Calculated properties

Sr3Ir4Sn4 in I-42m, neutral Sn on the Ir site, 33-atom cell, from the pure elements by HSE06 (remark: doubtful: it includes the strain energy of another functional's geometry) => ΔEf 0.92 eV
Ca4IrO6 in R-3c by PBEsol => largest on-site spin moment 0.569 μB; vs measured: ordered moment = 0.42 μB (for Ir, taking the moments' arrangement from a calculation, at 4 K, by neutron diffraction, on a powder)
LuScTaNbO8 in P2 by B3LYP => theoretical electronic band gap 5.60 eV
Ta3S4 in P6_3/m, (0001)-oriented surface, 5.0 Å film by PBEsol => theoretical electronic band gap 0.00 eV
TaVCo in Ima2 by MACE-MPA-0 (machine-learned potential) => formation energy -0.17 eV atom⁻¹
Cs2K2OsO4 in C2/m by HSE06 => formation energy -1.23 eV atom⁻¹
NbMoN in P3m1, (11-20)-oriented surface, 4.6 Å film by PBEsol => surface formation energy 2.62 J/m²
Ta2MoMn in P4/mmm, (110) surface, 4.4 Å film by PBEsol+SOC (remark: doubtful: it includes the strain energy of another functional's geometry) => surface formation energy 2.96 J/m²
Ti3Mo3Ge2Si in P-62m, (10-10)-oriented surface, 6.0 Å film by r2SCAN+SOC => WF 4.17 eV
CoNi2B in Cmcm by MACE-MPA-0 (machine-learned potential) => formation energy -0.19 eV atom⁻¹
ordered GaTe0.375Se0.625 in P3m1, P substitutional on Se (site 5 of 5), 6.67% P by rev-vdW-DF2 (remark: doubtful: the moment doesn't fit the electron count, so bands are partly filled on this k-mesh) => net spin magnetisation per cell 0.558 μB, largest on-site spin moment 0.065 μB
PtPd4Ag4 in I4/mmm by r²SCAN => lattice parameter along the a axis 8.552 Å, cell parameter along the c axis 3.918 Å, ρ_calc 12.19 g cm⁻³, mean nearest-neighbour distance 2.798 Å, mean interatomic distance between silver and its 12 nearest neighbouring atoms 2.833 Å